Calculated properties

formula; symmetry; system; method; remark; result; experiment
ordered Ta0.25Nb0.75Co2; R3m; -; DFT (PBEsol); -; volume 12.2 Å³ per atom; -
NbW2Mo3; Cmm2; +1.5% biaxial strain in the (010) plane; DFT (PBE); -; volume 16.5 Å³ per atom; -
BaCrSb2; I4/mmm; uniaxially strained by -1.5% along [001]; DFT (PBE); -; volume 30.3 Å³ per atom; -
NbSi3CGe3; R3m; -; GFN1-xTB (tight binding); -; lowest optical phonon at the zone centre (negative if imaginary) 56.13 cm⁻¹; -
rhombohedral GeTe; -; -1.6% biaxial strain parallel to (0001); PET-MAD-S 1.6 (machine-learned potential); -; volume 27.6 Å³ per atom; unstrained GeTe (Fm-3m): volume = 26.81 Å³/atom (diffraction)
GeSi7; I-42m; on the lattice of SnSi7; PET-MAD-S 1.6 (machine-learned potential); -; "shear modulus (Hill average) 51.54 GPa; Young's modulus (Hill average) 122.7 GPa; elastic constant C11 118.8 GPa; elastic constant C12 39.72 GPa; elastic constant C13 39.89 GPa; elastic constant C33 118.1 GPa"; -
ordered In1.5Al0.5O3; R3; +1.2% biaxial strain parallel to (10-10); DFT (PBE); -; mean electron effective mass 0.19 electron masses; -
Nb4SiSe4; -; 2D form, with the lattice vectors of Nb4SiTe4; AM05; doubtful; work function 5.26 eV; -
wurtzite HgTe; P6_3mc; -; PET-OMAD-S (machine-learned potential); -; bulk modulus 38 GPa; HgTe (phase not stated): bulk modulus = 47.6 GPa (4 K, adiabatic)
Li2TaNbO6; R-3; -; MACE-MPA-0 (machine-learned potential); -; "shear modulus (Hill average) 95.42 GPa; Young's modulus (Hill average) 233.7 GPa; elastic constant C11 266.2 GPa; elastic constant C12 56.13 GPa; elastic constant C13 94.57 GPa; elastic constant C33 250.2 GPa"; -
CoPdPt2Ni4; Pmmm; -; DFT-LDA; -; volume 11.9 Å³ per atom; -
wurtzite ZnS; P63mc; -; DFT (PBE); -; theoretical band gap 2.08 eV; band gap = 3.87 eV
Hf2Ti2CN3; Pmm2; -; DFT (PBE); -; "lattice constant a 3.140 Å; lattice constant b 4.464 Å; lattice constant c 6.262 Å; density 9.586 g/cm³; mean distance to the nearest neighbour 2.186 Å"; -
ordered Sn0.25Ge0.375Si0.375; Cm; -; HSE06 hybrid DFT; -; theoretical smallest direct gap 0.843 eV; -
Ag2CuAl9; P4/mmm; +0.8% biaxial strain parallel to (001); r2SCAN meta-GGA; -; volume 16.0 Å³ per atom; -
Ga2TeSe; P3m1; -; PBEsol+D3; -; formation energy -0.43 eV per atom; -
wurtzite CdTe; -; uniaxially strained by +0.5% along [1-100]; Stillinger-Weber (force field); -; volume 34.5 Å³ per atom; unstrained CdTe (F-43m): volume = 34.01 Å³/atom (diffraction)
Ni2TlF6; P4_2/mnm; -; r2SCAN meta-GGA; -; net magnetic moment 0.00 μB per atom; -
scheelite-type YVO4; -; -; PW91; -; formation energy -3.12 eV per atom; -
alpha-ZrSi; Pnma; -; revTPSS; -; theoretical band gap 0.00 eV; band gap = 0 eV (B27, metallic, no gap)
NbMn2Al; Fm-3m; +1% biaxial strain in the (001) plane, other dimensions held; DFT (PBEsol); -; net magnetic moment 0.50 μB per atom; -
ordered Pt2Ge0.5Si0.5; P-6m2; -; SevenNet-0 (machine-learned potential); doubtful: it relaxed to a cell whose proportions differ from the given one's by over 8%; lowest optical phonon at the zone centre (negative if imaginary) -158.8 cm⁻¹; -
ZrMoTe8; P422; -; SevenNet-l3i5 (machine-learned potential); -; formation energy -0.34 eV per atom; -
GeSi2; C2/m; uniaxial ε_[100] = +3.6%, ε_⊥ = 0; Tersoff (force field); -; "energy relative to the unstrained cell 14.51 meV/atom; uniaxial stress, positive in tension 6.057 GPa"; -